Compound  Space group  Case  experiment  Method  Remark  Calculated bandgap [eV]
cubic thorium dioxide  -  -  band gap 5.4 eV (fluorite (cubic), single crystal, spectroscopic ellipsometry)  r2SCANh  -  5.82
monoclinic TlGaSe2  C2/c  -  band gap 1.93 eV  HSE06  -  2.18
BaCu2GeS4  P3121, no. 152  r²SCAN-relaxed geometry  band gap 2.49 eV (UV-vis diffuse reflectance)  DD-RSH-CAM with spin-orbit coupling  -  3.06
S4TaTl3  I-43m, no. 217  -  band gap 2.7 eV (optical absorption edge)  PBEsol  -  2.40
ClMoNa3O4  P4/nmm, no. 129  r²SCAN-relaxed geometry  -  G0W0@r2SCAN  -  7.57
wurtz-stannite CdCu2S4Si  -  -  band gap 2.45 eV (orthorhombic)  LAK  -  1.47
CdCl2 (cadmium chloride)  R-3m, no. 166  -  band gap 6.4 eV (single crystal, near-normal-incidence reflectance)  BEEF-vdW  -  3.48
CuRb2S4V  Fddd, no. 70  -  -  r2SCANh  -  2.17
LiZnP  F-43m  on the r2SCAN structure  band gap 2.04 eV (half-Heusler)  HSE06  -  1.88
B6Ba2H4O13  P21, no. 4  r²SCAN-relaxed geometry  -  QSGW with the vertex  -  9.98
Ag2NbP2S8  Pnma, no. 62  r²SCAN-relaxed geometry  -  HISS  -  3.07
NaLuS2 (sodium lutetium sulfide)  R-3m, no. 166  -  -  PBE0  -  4.00
Ba2GaTe5Y  Cmc21, no. 36  lattice parameters and atomic positions from r2SCAN+rVV10  band gap 1.08 eV (powder, diffuse reflectance)  LAK  -  0.89
B11Ba4FO20  Cmc21, no. 36  -  -  HSE06  -  6.65
Cu2MgSiS4  Pmn21  on the r2SCAN structure  band gap 3.2 eV (powder, UV/Vis/NIR diffuse reflectance)  HSE06  -  3.06
cubic rubidium hexabromotellurate  -  lattice parameters and atomic positions from r2SCAN+rVV10  optical gap 2.07 eV (powder, UV-visible absorption edge)  HISS  -  2.61
O8Te3Zr  Ia-3, no. 206  -  -  HSE06  -  5.17
La4Cu6MnS10  P-1  -  -  RPBE  -  1.36
CsSnI3 (cesium tin iodide)  Pnma, no. 62  -  -  HSEsol  it relaxed far from the starting structure  0.90
CuH (copper hydride)  P63mc, no. 186  -  -  AM05  -  0.59
GeS3Sn  P21/c, no. 14  -  band gap 2.23 eV  B3LYP  it relaxed far from the starting structure  3.27
ZrS3  P21/m  -  optical gap 2.2 eV (ZrSe3 type, optical absorption)  B3LYP  it relaxed far from the starting structure  2.54
K4Nb2S11  Pca21, no. 29  lattice parameters and atomic positions from r2SCAN+rVV10  -  LC-ωPBE  -  7.22
monoclinic silver orthovanadate  -  r²SCAN-relaxed geometry  -  r2SCANh  -  1.87
frankdicksonite (barium fluoride)  -  -  band gap 10.5 eV  B3LYP  -  8.85
CaFeO6Si2 hedenbergite  -  -  -  HSE06+D3  -  3.56
AsCeRh  Pnma, no. 62  -  -  PBE0  -  0.00
pyrite-type osmium diselenide  -  -  -  BLYP  -  0.00
Li2O  Fm-3m  on the r2SCAN structure  band gap 8.0 eV  DD-r2SCANH  -  8.83
diaoyudaoite (sodium beta-alumina)  -  -  band gap 6.0 eV (β-alumina)  vdW-DF2  -  4.25
hexagonal La2O2S  P-3m1  -  -  revTPSS  -  3.06
T′-neodymium cuprate  -  -  -  vdW-DF2  4f levels left out  0.00